First-principles data

According to PET-OMat-S (machine-learned potential), Fe3Co4Si [I4/mmm] has a lowest optical phonon at the zone centre (negative if imaginary) of 170.7 cm⁻¹.
At the v2-sregTM level, AuCuSn [No. 139] ((001) plane strained biaxially by +3%, remaining dimensions unchanged) shows a calculated band gap of 0.0 eV.
According to PBEsol, AgFPbSe [No. 129] ((001)-plane biaxial strain: -2%) has a calculated band gap of 1.1 eV.
According to PET-MAD-S 1.6 (machine-learned potential), Ca4SrTe5 [R-3m] has a volume of 34 Å³/atom.
According to PBEsol, O6Ta2Ti [No. 12] (ordered C2/m structure with 33% unlike-atom pairs) (remark: doubtful) has an energy relative to the C2/m order with 67% unlike pairs of -2.671 meV/atom.
At the revTPSS level, Fe2InSe2 [No. 139] shows a density of states within about 0.2 eV of the Fermi level of 0.426 states/eV per atom, a spin polarisation near the Fermi level of 36.31 % and a largest spin moment on one atom of 2.681 μB.
At the LDA level, LaInS2 [R-3m] shows a volume of 27 Å³/atom.
According to r²SCAN, Ta4ZrFe5 [P4/mmm] (at 6 GPa) has a bulk modulus of 217 GPa.
At the r²SCAN level, Ga2Al4N3P3 [Cm] (+1% biaxial strain in the (100) plane) shows a calculated band gap of 0.7 eV.
At the r²SCAN level, ScGe2 (scandium digermanide) [No. 12] shows a formation energy of -0.4 eV/atom.
At the PET-OMAD-S (machine-learned potential) level, In2Mg3Si3 [No. 71] (remark: without LO-TO splitting) shows a highest zone-center phonon of 298 cm-1.
At the PBEsol level, Ti6CoZn [I4/mmm] shows a density of states within about 0.2 eV of the Fermi level of 1.054 states/eV per atom, a spin polarisation near the Fermi level of 5.33 % and a largest spin moment on one atom of 0.750 μB.
According to MACE-MPA-0 (machine-learned potential), MoPdTi2 [No. 123] has a shear modulus (Hill average) of 52.92 GPa, a Young's modulus (Hill average) of 142.5 GPa, an elastic constant C11 of 249.2 GPa, an elastic constant C12 of 110.5 GPa, an elastic constant C13 of 106.5 GPa and an elastic constant C33 of 243.8 GPa.
According to SevenNet-0 (machine-learned potential), AlBiCo2Ta2 [No. 122] has a bulk modulus of 146 GPa.
According to PET-MAD-S 1.6 (machine-learned potential), RuGe2 [I4/mcm] has a shear modulus (Hill average) of 63.08 GPa, a Young's modulus (Hill average) of 163.3 GPa, an elastic constant C11 of 212.9 GPa, an elastic constant C12 of 81.04 GPa, an elastic constant C13 of 90.05 GPa and an elastic constant C33 of 249.1 GPa.
According to r²SCAN, C2Hf3ScTe2 [No. 164] (ordered P-3m1 structure with 0% unlike-atom pairs) has a calculated band gap of 0.0 eV.
At the rVV10 level, C18H10F2N2Se4 [P-1] shows a formation energy of -0.1 eV/atom.
According to HSE06+D3, C20H16Br2 [No. 2] (external pressure of 1.5 GPa) has an electron effective mass of 1.46 m_e.
According to r²SCAN+rVV10, CoPd5 [No. 187] ((0001)-plane biaxial strain: +0.8%) has a volume of 14 Å³/atom.
At the PBEsol level, AgCsO [No. 139] shows an elastic constant C33 of 46.21 GPa, an elastic constant C44 of 5.37 GPa, a Poisson's ratio (Hill average) of 0.337, a longitudinal speed of sound in a polycrystal of 2.597 km/s, a transverse speed of sound in a polycrystal of 1.288 km/s and an elastic Debye temperature of 144.8 K.
At the PBEsol level, InGa3P3Sb [P3m1] shows a formation energy of -0.2 eV/atom.
According to TASK, Cr3N6NbTi2 [No. 156] has a density of states within about 0.4 eV of the Fermi level of 0.283 states/eV per atom, a spin polarisation near the Fermi level of -10.63 % and a largest spin moment on one atom of 2.932 μB.
At the rVV10 level, C5FeO5 [C2/c] (+2.4% biaxial strain in the (100) plane, other dimensions held) shows an energy relative to the unstrained cell of 1.236 meV/atom and a mean in-plane stress, positive in tension of 0.507 GPa.
At the LDA level, TiMoRu2 [P4/mmm] (+1.6% biaxial strain in the (100) plane) shows a calculated band gap of 0.0 eV.
According to HSEsol, Al2OTe2 [No. 44] has a calculated band gap of 3.2 eV.
At the mBEEF level, Be3MgSe4 [No. 215] shows an electron effective mass of 0.42 m_e.
At the r²SCAN level, CdLa2MnO6 [No. 148] shows a volume of 13 Å³/atom.
At the rVV10 level, C4H16B5NO11 [No. 1] ((001)-plane biaxial strain: +1.5%) (remark: doubtful: the cell isn't fully relaxed) shows an electron effective mass of 0.72 m_e.
At the BEEF-vdW level, Au2GdSi2 [No. 129] shows a volume of 19 Å³/atom. In the lab, Au2GdSi2 (I4/mmm) shows a volume of 18.30 Å³/atom (diffraction).
At the HSE06+D3 level, H8Si [No. 119] (external pressure of 1 GPa) shows a volume of 10 Å³/atom.
According to HSE06+D3, β-krypton(II) fluoride (external pressure of 1 GPa) has an electron effective mass of 1.16 m_e.
At the PBEsol+SOC level, Fe2B [I4/mcm] (at 4.5 GPa) shows a magnetic moment of 1.0 μB/atom. In experiments on Fe2B (I4/mcm) at ambient pressure, the saturation moment per atom is 1.27 μB (extrapolated to 0 K).